Compound & Space group & System & Theory & Remark & Result & measured \\
\hline
C$_{16}$H$_{8}$Br$_{2}$As$_{2}$O$_{2}$ & #14 & - & MACE-MPA-0+D3(BJ) (machine-learned potential) & doubtful: the cells may differ in a second way, such as a distortion that only some of them made, so their differences needn't come from the stated change; without LO-TO splitting & top optical phonon 3470 cm-1 & - \\
Cs$_{3}$AuGe$_{4}$ & #59 & - & WC & - & calculated band gap 0.92 eV & - \\
NpPd2Si2 & I4/mmm & +2.4% biaxial strain in the (110) plane & DFT-LDA & not the ground state & net moment 0.74 μB/atom & - \\
Cu$_{2}$CdSiTe$_{4}$ & #40 & shear strain of +2.25% between the [100] and [010] directions & MS1 & - & calculated smallest direct gap 0.536 eV & - \\
WTiS2Se2 & P-6m2 & -2.4% biaxial strain in the (0001) plane & GFN1-xTB (tight binding) & doubtful: it relaxed to a cell whose proportions differ from the given one's by over 8% & density of states within about 0.2 eV of the Fermi level 0.827 states/eV per atom; energy relative to the unstrained cell 12.88 meV/atom; mean in-plane stress, positive in tension -5.004 GPa & - \\
ZnTe & F-43m & +2.25% shear strain between [110] and [001] & bond-order (force field) & - & energy relative to the unstrained cell 1.142 meV/atom; shear stress 0.592 GPa & - \\
LiCaH$_{3}$ & #221 & - & SCAN & - & shear modulus (Hill average) 56.18 GPa; Young's modulus (Hill average) 123.2 GPa; elastic constant C11 137.0 GPa; elastic constant C12 7.85 GPa; elastic constant C44 51.18 GPa & - \\
Mn$_{2}$AgAl$_{3}$ & #123 & -4.5% axial strain in the [001] direction & DFT (PBEsol) & - & net moment 0.62 μB/atom & - \\
Cd$_{3}$PbTe$_{4}$ & #221 & in the Hg$_{3}$PbTe$_{4}$ lattice & TM & - & density of states within about 0.2 eV of the Fermi level 0.239 states/eV per atom & - \\
Ir5Au & Cmmm & - & DFT (PBEsol) & - & density of states within about 0.2 eV of the Fermi level 1.258 states/eV per atom & - \\
Cu$_{2}$SiSe$_{4}$ & #121 & - & r2SCAN meta-GGA & - & volume 22.1 Å³/atom & - \\
cooperite (platinous sulfide) & - & biaxially strained by +1.5% in the (001) plane & PET-OMAD-S (machine-learned potential) & - & volume 18.6 Å³/atom & unstrained PtS (P42/mmc): volume = 18.36 Å³/atom (diffraction) \\
VOBr$_{2}$ (vanadium(IV) oxybromide) & #71 & ferromagnetically ordered & HSE06+D3(BJ) & - & calculated band gap 1.12 eV & - \\
SnIrF$_{6}$ & #148 & in the PbIrF$_{6}$ lattice & DFT (PBEsol) & - & net moment 0.10 μB/atom & - \\
Cr4CoNiB4 & Pmmm & - & r2SCAN meta-GGA & - & lattice constant a 3.016 Å; lattice constant b 4.350 Å; lattice constant c 6.587 Å; density 7.087 g/cm³; mean distance to the nearest neighbour 1.966 Å; shortest distance from Co to its first shell of neighbours 1.991 Å & - \\
Gd$_{3}$Pd$_{3}$AlGa$_{2}$ & #38 & - & DFT (PBEsol) & - & density of states within about 0.2 eV of the Fermi level 0.751 states/eV per atom; spin polarisation near the Fermi level -4.66 %; largest spin moment on one atom 6.818 μB & - \\
Y$_{2}$TaNbO$_{8}$ & #3 & - & SevenNet-0 (machine-learned potential) & - & bulk modulus 128 GPa & - \\
ScAlN2 & C2/m & - & PET-OMAD-S (machine-learned potential) & - & volume 9.8 Å³/atom & - \\
SnZn$_{4}$S$_{3}$Se$_{2}$ & #44 & - & HSE06 hybrid DFT & - & calculated smallest direct gap 1.883 eV & - \\
MgAg$_{2}$ZrSe$_{4}$ & #82 & - & DFT (PBEsol) & - & bulk modulus 53 GPa & - \\
AgInS$_{2}$ (silver indium disulfide) & #156 & in the AgInSe$_{2}$ lattice & PET-OMAD-S (machine-learned potential) & without LO-TO splitting & top optical phonon 294 cm-1 & - \\
BeMn$_{2}$Se$_{2}$Te & #156 & - & r2SCAN meta-GGA & not the ground state & elastic constant C33 102.8 GPa; elastic constant C44 12.98 GPa; largest spin moment on one atom 4.464 μB; Poisson's ratio (Hill average) 0.355; longitudinal speed of sound in a polycrystal 4.186 km/s; transverse speed of sound in a polycrystal 1.986 km/s & - \\
Sc$_{3}$UCo$_{6}$Ge$_{2}$ & #156 & biaxially strained by +1% in the (0001) plane & r2SCAN meta-GGA & - & density of states within about 0.4 eV of the Fermi level 0.944 states/eV per atom; energy relative to the unstrained cell 2.429 meV/atom; mean in-plane stress, positive in tension 2.652 GPa & - \\
K$_{2}$Zn$_{3}$Cd$_{5}$P$_{2}$As$_{4}$ & #42 & - & SevenNet-0 (machine-learned potential) & - & energy of formation -0.23 eV/atom & - \\
Fe$_{14}$AlSn & #65 & - & r2SCAN meta-GGA & - & density of states within about 0.4 eV of the Fermi level 0.640 states/eV per atom; spin polarisation near the Fermi level -46.31 %; largest spin moment on one atom 2.908 μB & - \\
Y$_{2}$Co$_{5}$Sb$_{2}$ & #123 & - & DFT (PBEsol) & - & density 7.952 g/cm³; mean distance to the nearest neighbour 2.580 Å; lattice constant a 4.262 Å; lattice constant c 8.231 Å; mean distance from the Sb site to its 4 nearest neighbours 2.447 Å & - \\
NiSe$_{2}$ (nickel diselenide) & #194 & - & r2SCAN+rVV10 & - & calculated band gap 0.00 eV & - \\
C10H12P2O4 & P-1 & - & rVV10 & - & calculated band gap 3.51 eV & - \\
HgZnSSe & #160 & (0001) biaxial strain, ε$_{∥}$ = +3%, ε$_{⊥}$ = 0 & DFT (PBEsol) & - & mean distance to the nearest neighbour 2.488 Å; shortest distance from Hg to its first shell of neighbours 2.549 Å; longest distance from Hg to its first shell of neighbours 2.645 Å & - \\
Sn$_{2}$ZrSe$_{4}$Te$_{2}$ & #164 & - & r2SCAN+D3(BJ) & - & density 5.907 g/cm³; mean distance to the nearest neighbour 2.766 Å; lattice constant a 3.898 Å; lattice constant c 19.22 Å; mean distance from the Sn site to its 6 nearest neighbours 2.821 Å & - \\
Cu4P2O9 & Pnma & - & r2SCAN+rVV10 & doubtful: it includes the strain energy of another functional's geometry & energy of formation -1.58 eV/atom & - \\
TaNi$_{7}$ & #187 & - & DFT (PBEsol) & - & shear modulus (Hill average) 89.36 GPa; Young's modulus (Hill average) 238.1 GPa; elastic constant C11 367.7 GPa; elastic constant C12 186.3 GPa; elastic constant C13 151.0 GPa; elastic constant C33 415.9 GPa & - \\